First-principles data

crystal & symmetry & case & experiment & functional & volume per atom [Å³/atom] \\
\hline
CoAg$_{3}$Sn$_{4}$ & P$\bar{3}$m1 & - & - & DFT (PBEsol) & 20.7 \\
NaVBr$_{6}$ & F$\bar{4}$3m & - & - & rSCAN & 32.5 \\
In$_{2}$GaP$_{2}$As & Immm & 5 GPa & - & DFT (PBEsol) & 18.7 \\
CaRu$_{2}$S$_{5}$O & Cm & +1% strain applied along the [100] axis & - & r2SCAN meta-GGA & 16.7 \\
wurtzite ZnO & P6$_{3}$mc & - & volume = 11.90 Å³/atom (293 K, diffraction) & r2SCAN meta-GGA & 11.9 \\
SnSi$_{7}$C$_{3}$Ge$_{5}$ & R3m & - & - & PET-OMat-S (machine-learned potential) & 18.1 \\
HfMnSb & P4/nmm & - & - & N12 & 17.7 \\
YPd$_{5}$Te & P4/mmm & - & - & MACE-MPA-0 (machine-learned potential) & 18.7 \\
NiGa2 & P4/mmm & - & - & DFT (PBEsol) & 14.9 \\
P$_{2}$O$_{2}$Se & I4/mmm & - & - & DFT (PBEsol) & 12.2 \\
Pb$_{5}$Sn$_{2}$Se$_{7}$ & Immm & ordering with Immm symmetry, 48% of pairs unlike & - & DFT (PBEsol) & 27.8 \\
CuAsN$_{2}$ & Fdd2 & I$\bar{4}$ ordered phase & - & r2SCAN meta-GGA & 11.1 \\